First-principles data

1. O8 Pt1 Sn3 (space group Immm): mBJ computed VBM–CBM gap 1.6 eV
2. Ga3 La1 Zn2 (space group P6/mmm): MACE-MPA-0 (machine-learned potential) volume per atom 19 Å^3/atom
3. Hg2 Mg1 S3 (space group Cmc21): GGA-PBEsol polycrystalline transverse sound velocity 1.649 km s⁻¹, elastic-constant Debye temperature TD 191.1 K
4. Co3 Ni2 Rh1 (space group P4/mmm): DFT-LDA magnetic moment 1.1 μB per atom
5. B1 C1 Rb1 (space group P63/mmc): vdW-DF3-opt1 volume per atom 13 Å^3/atom
6. Al4 As3 N1 (space group Amm2): optB86b-vdW (remark: doubtful: the average over energy may be far from the value at the Fermi level itself, and can even change the other way) near-Fermi-level density of states (DOS, window half-width ≈ 0.2 eV) 0.111 states/eV per atom
7. Cu1 Ga1 Mn1 (space group P63/mmc): SevenNet-l3i5 (machine-learned potential) (remark: without LO-TO splitting) top zone-centre optical mode 244 cm⁻¹
8. B4 N3 P1 (space group Pm): GGA-PBEsol bulk modulus B 287 GPa
9. Li4Ag4Se3S (space group Cm): GGA-PBEsol (remark: doubtful) relative permittivity εr (electronic contribution, averaged over directions) 7.334, mean long-wavelength refractive index 2.708
10. rutile IrO2, under uniaxial strain of -1% in the [100] direction: r²SCAN+SOC volume per atom 11 Å^3/atom; vs observed: unstrained IrO2 (P42/mnm): volume = 10.68 Å³/atom (diffraction)
11. ordered Cd0.4Hg0.6Se (space group R3m): r²SCAN mass per unit volume 6.930 g/cm^3, mean distance to the closest neighbouring atom 2.666 Å, a 4.362 Å, unit cell dimension c 53.28 Å, mean distance between the selenium site and the 4 closest atoms 2.669 Å
12. ordered GeS0.5SeTe0.5 (space group P3m1): r²SCAN+rVV10 a 3.592 Å, unit cell dimension c 12.58 Å, mass per unit volume 5.470 g/cm^3, mean distance to the closest neighbouring atom 2.563 Å
13. Ca1 Cu2 Ge1 Te4 (space group I-42m), -2.4% biaxial strain parallel to (100), zero out-of-plane strain: HSE (remark: without LO-TO splitting) top zone-centre optical mode 250 cm⁻¹
14. Ca2 F8 Si1 (space group C2/m), fixed Sr2SiF8 cell: PBEsol+D3 computed lowest direct band-gap energy E_dir 6.496 eV
15. IrCu (space group P4/nmm): PET-OMAD-S (machine-learned potential) (remark: without LO-TO splitting) top zone-centre optical mode 235 cm⁻¹
16. Ni1 Si1 Ta1 (space group F-43m), external pressure of 20 GPa: GGA-PBEsol (remark: doubtful: two programs disagree under PBEsol) ρ(300 K) 56 μΩ·cm